BaPbZr2O6 (barium lead zirconium oxide) in No. 123, under uniaxial strain of -3% in the [110] direction
functional: GGA-PBE
computed band gap: 3.16 eV

18H-carborundum, -1% (11-20) biaxial strain
functional: GFN1-xTB (tight binding)
computed band gap: 2.23 eV
experimental value: unstrained SiC (6H, P63mc): band gap = 3.0 eV (300 K, indirect)

dipotassium triselenide in No. 36, -3% (010) biaxial strain
functional: GW (G0W0 from PBE)
computed band gap: 1.51 eV

cobalt monoboride in No. 62, 10 GPa
functional: r²SCAN
computed band gap: 0.00 eV
experimental value: CoB (Pnma) at ambient pressure: band gap = 0 eV (a metal, no gap)

MoTaSe3Te in No. 156
functional: SCAN
computed band gap: 0.00 eV

FeCoNi2 intermetallic in No. 65, in the FeCoPt2 lattice
functional: GGA-PBE
computed band gap: 0.00 eV

Li2NbBiO6 (lithium niobium bismuth oxide) in No. 146
functional: r2SCAN+rVV10
computed band gap: 2.06 eV

ZrTiO4 in Cmmm, +2% biaxial strain in the (001) plane, other dimensions held
functional: GGA-PBE
computed band gap: 2.00 eV
experimental value: unstrained ZrTiO4 (alloy, Pbcn): band gap = 3.65 eV (diffuse reflectance at room temperature)